Pd3Pt3Al8 (P2/m) by PBEsol -> volume 16.0 Å³/atom
ZrNb2Mn (P4/mmm), +1.5% uniaxial strain along [110] by SevenNet-l3i5 (machine-learned potential) -> volume 18.0 Å³/atom
HfSnPtSe6 (R3), at p = 3 GPa by r2SCAN+D3(BJ) -> volume 22.9 Å³/atom
MnSeO5 (C2/c) by PET-OMat-S (machine-learned potential) -> volume 13.0 Å³/atom
PdAuBi2 (P-3m1), at 2 GPa by WC -> volume 23.6 Å³/atom
MgCd2Zn3S6 (P3m1), P3m1 order with 29% unlike pairs by PBEsol -> volume 21.6 Å³/atom
In6GaSb7 (R3) by LDA -> volume 32.8 Å³/atom
C4Br4S3 (P-1), at p = 2 GPa by HSE06+D3 -> volume 21.0 Å³/atom
H6SeSBr2 (R3m), +0.5% biaxial strain in the (0001) plane by HSE06+D3 -> volume 16.4 Å³/atom
C8H6F3NO (P-1), at p = 4.5 GPa by PET-OMat-S+D3(BJ) (machine-learned potential) -> volume 8.1 Å³/atom [experimental value: C8H6F3NO (P-1) at ambient pressure: volume = 10.30 Å³/atom (150 K, diffraction)]
Hg2Sn2AsSb3 (C2) by PET-OMAD-S (machine-learned potential) -> volume 32.5 Å³/atom
TiNi4Au (F-43m), at p = 10 GPa by PBEsol -> volume 11.6 Å³/atom
Cs2GeClBr3 (Immm) by PBEsol -> volume 36.1 Å³/atom
Ag2Te (Cmcm) by PBEsol -> volume 25.0 Å³/atom [experimental value: Ag2Te (P21/c): volume = 22.58 Å³/atom (295 K, diffraction)]
Ti4GaC2Se (P-6m2) by PBEsol -> volume 13.2 Å³/atom
AuAsS (Pca21), +3% biaxial strain in the (001) plane by rev-vdW-DF2 -> volume 23.0 Å³/atom
ZnMn4Se2Te3 (I-4m2) by PBEsol -> volume 27.3 Å³/atom
8H-SiC, under biaxial strain of -2.4% in the (11-20) plane by EDIP (force field) -> volume 10.0 Å³/atom [experimental value: unstrained SiC (8-layer polytype, P63mc): volume = 10.34 Å³/atom (diffraction)]
B2Cl3I3 (P-6) by rev-vdW-DF2 -> volume 34.9 Å³/atom
calcium ferrite-type CaAl2O4 (Pnma), at p = 4 GPa by r²SCAN -> volume 9.2 Å³/atom [experimental value: CaAl2O4 (P21/c) at ambient pressure: volume = 12.73 Å³/atom (diffraction)]
AgIn5 (I4/mcm) by r²SCAN -> volume 24.9 Å³/atom
BeGa2SiN4 (I-42m) by MS1 -> volume 9.8 Å³/atom
post-perovskite MgSiO3, uniaxial strain ε = +2.4% along [100] by r²SCAN -> volume 8.3 Å³/atom [experimental value: unstrained MgSiO3 (Pbca): volume = 10.39 Å³/atom (diffraction)]
SbO2IF8 (P21/c), at 4 GPa by PET-MAD-S 1.6+D3(BJ) (machine-learned potential) -> volume 11.8 Å³/atom [experimental value: SbO2IF8 (P21/c) at ambient pressure: volume = 14.60 Å³/atom (diffraction)]
InMnOSe (P4/nmm) by r²SCAN -> volume 21.1 Å³/atom
In2Ga3P4As (Cm), at p = 4 GPa by HSE06 -> volume 21.8 Å³/atom
HfZr2NbSe8 (I4/mmm) by r²SCAN -> volume 23.0 Å³/atom
C18H18Br2N2O2 (P-1) by rVV10 -> volume 10.0 Å³/atom [experimental value: volume = 10.70 Å³/atom (296 K, diffraction)]
Ru9Ni (P-6m2) by r²SCAN -> volume 13.3 Å³/atom
PbZrO3 (R-3c) by PBEsol -> volume 14.0 Å³/atom [experimental value: PbZrO3 (Pbam): volume = 14.27 Å³/atom (100 K, diffraction)]
Ru2In3Pb (Fmmm) by MACE-MPA-0 (machine-learned potential) -> volume 22.3 Å³/atom
SiCoGe (Pnma) by r²SCAN -> volume 14.0 Å³/atom